Calculated properties

[DFT-HSE06] Ag2SiTe2Se (Cmc2_1, orthorhombic): calculated least direct gap = 1.46 eV, calculated band gap with spin-orbit coupling = 1.04 eV, calculated least direct gap with spin-orbit coupling = 1.27 eV
[DFT-HSE06] strontium chromium nitride (Sr6CrN5) (P6_3/mcm, hexagonal): calculated least direct gap = 1.43 eV
[DFT-HSE06] barium strontium tungsten nitride (Ba7Sr5W4N16) (P2_1, monoclinic): calculated least direct gap = 3.24 eV, calculated band gap with spin-orbit coupling = 3.22 eV, calculated least direct gap with spin-orbit coupling = 3.24 eV
[GW (G0W0 from r2SCAN)] InAlP2 (I-42d): calculated least direct gap = 2.57 eV, quasiparticle weight at valence top = 0.77, quasiparticle weight at conduction bottom = 0.80, calculated band gap with spin-orbit coupling = 2.55 eV, calculated least direct gap with spin-orbit coupling = 2.55 eV [experiment: Al0.5In0.5P (alloy, F-43m): smallest direct gap 2.61 eV (film, 6e+17 carriers per cm³, p-type cladding layer in laser structure, photoreflectance), smallest direct gap 2.69 eV (film, 5 K)]
[DFT-HSE06] CsKTcI6 (P312): calculated least direct gap = 2.23 eV
[DFT-HSE06] Sc2CrF8 (C2/m): calculated least direct gap = 3.98 eV
[r2SCAN+rVV10] strontium indium uranium chloride (SrIn2UCl8) (Pmmm, orthorhombic): calculated least direct gap = 0.40 eV, calculated band gap with spin-orbit coupling = 0.29 eV
[r2SCAN+U] MnTeO4 (P2/c, monoclinic): calculated least direct gap = 1.01 eV, calculated band gap with spin-orbit coupling = 0.49 eV
[DFT-HSE06] K2AgNiCl6 (I4/m): calculated least direct gap = 1.04 eV
[DFT-HSE06] C10H4N2S6 (P-1, triclinic): calculated least direct gap = 1.10 eV, calculated band gap with spin-orbit coupling = 1.10 eV
[DFT-r2SCAN] sodium yttrium fluoride (P4/mmm, tetragonal): calculated least direct gap = 7.87 eV
[DFT-HSE06] LiAg2PSe4 (I-4, tetragonal): calculated least direct gap = 2.13 eV, calculated band gap with spin-orbit coupling = 1.91 eV